TiWCo4Ag2 (space group P-4m2)
functional: TM
density of states within about 0.2 eV of the Fermi energy: 0.458 states/eV per atom

tetragonal MoFeSr2O6 (space group I4/m, No. 87)
functional: HSE06
remark: doubtful
total magnetic moment per atom: 0.40 μ_B/atom
experimental value: saturation moment per atom 0.36 μB (double perovskite)

inverse perovskite Sr3GeO (space group Pnma, No. 62), +1.5% biaxial strain in the (001) plane
functional: sX-LDA
calculated smallest direct gap: 0.461 eV

InAuPd2 (space group P4/mmm, No. 123)
functional: WC
cell volume per atom: 16.5 Å^3/atom

AuLaSe (space group P4/nmm, No. 129)
functional: MS2
remark: doubtful: it includes the strain energy of another functional's geometry
ΔE_f: -1.10 eV atom⁻¹

Na2LiFeH6 (space group Fm-3m)
functional: PET-OMat-S (machine-learned potential)
remark: without LO-TO splitting
highest optical phonon frequency at Γ: 1797 cm⁻¹

Al6Co (space group R-3m, No. 166), no spin
functional: PBEsol
length of lattice vector a: 2.810 angstrom
c lattice constant: 45.88 angstrom
density: 3.506 g/cm^3
mean nearest-neighbor separation: 2.642 angstrom

ordered NbSe0.75S1.25 (space group Cm, No. 8), Cm order with 50% unlike pairs
functional: rev-vdW-DF2
density of states within about 0.4 eV of the Fermi energy: 0.545 states/eV per atom

HgMgSe2 (space group Pmmn)
functional: vdW-DF2
cell volume per atom: 30.7 Å^3/atom

NaCsGeF6 (space group P312, No. 149)
functional: r2SCAN
ΔE_f: -2.96 eV atom⁻¹

Ni2TaP2 (space group P-3m1, No. 164)
functional: r2SCAN
cell volume per atom: 13.4 Å^3/atom

delta-SnAu
functional: r2SCAN
cell volume per atom: 23.0 Å^3/atom
experimental value: volume 22.35 Å³/atom (diffraction)